DFT results

Formula & Space group & Case & Functional & Remark & Calculated energy gap [eV] & measured \\
\hline
Mg$_3$GeC$_2$N$_6$ & C2/m & - & HSE & - & 3.5 & - \\
BeMg2Zn2Te5 & R3m & +1.2% uniaxial strain along [1-100] & DSH & - & 3.1 & - \\
Li$_3$RhO$_4$ & Cmmm & - & r²SCAN & - & 0.8 & - \\
RhPt2Zn4 & I4/mmm & - & AM05 & - & 0.0 & - \\
Mg$_2$Hg$_2$S$_3$Se & P3m1 & lattice fixed to that of Mg$_2$Cd$_2$S$_3$Se & HLE17 & - & 1.1 & - \\
CaPt$_3$B & P4mm & lattice fixed to that of LaPt$_3$B & HSE & - & 0.0 & - \\
Li$_2$LaYSe$_4$ & P2/m & - & HSE & - & 2.4 & - \\
Sr$_2$Mn$_2$OTe$_2$F$_2$ & I4/mmm & lattice fixed to that of Sr$_2$Mn$_2$OSe$_2$F$_2$ & PBEsol+DMFT & - & 2.8 & - \\
TiRhCuSn & F$\bar{4}$3m & - & revTPSS & doubtful: the gap is so narrow that the bands may be crossed or inverted & 0.0 & - \\
Al2B3N5 & I-4m2 & +2% biaxial strain in the (100) plane & HSE & - & 3.6 & - \\
PbCd$_4$Se$_5$ & Imm2 & - & GLLB-SC & - & 2.1 & - \\
CuGaS2 & Cc & - & HSE & - & 2.2 & CuGaS2 (chalcopyrite, I-42d): band gap 2.43 eV \\